Within DFT-PBEsol, orthorhombic FeO3Sc (Amm2) (remark: not the ground state) is found to have a net magnetization of 0.9 μ_B/atom.
Within LAK, Heusler FeCo2Ge (Fm-3m) (-0.8% uniaxial strain along [111]) is found to have a net magnetization of 1.5 μ_B/atom. In the lab, unstrained FeCo2Ge (full-Heusler, Fm-3m) shows a saturation moment per atom of 1.435 μB.